Calculated properties

Compound; Symmetry; Method; Remark; Conduction-band effective mass [mₑ]; lab value
NaLaTi2O6; P4/mmm; DFT (PBEsol); doubtful; 0.60; -
SrTiO3; P4mm; DFT (PBEsol); -; 0.55; SrTiO3 (Pm-3m): electron mass 1.8 mₑ (roughly, a density-of-states mass, at light doping, below 9 K, from the electronic specific heat, on Nb-doped single crystals)
KLiTa2O6; R3; DFT (PBEsol); doubtful: the result may have an error that comes from the set-up or the analysis; 0.72; -
ordered SnTe0.5S1.5; C2; r2SCAN meta-GGA; -; 0.35; -
ordered Sn0.5Si0.5O2; Pmn21; r2SCAN meta-GGA; -; 0.32; -
HfSnCO; R3m; r2SCAN meta-GGA; doubtful; 0.87; -
cubic HfO2; -; mBJ; doubtful; 1.02; -
ferroelectric LiNbO3; -; DFT (PBEsol); doubtful; 1.46; -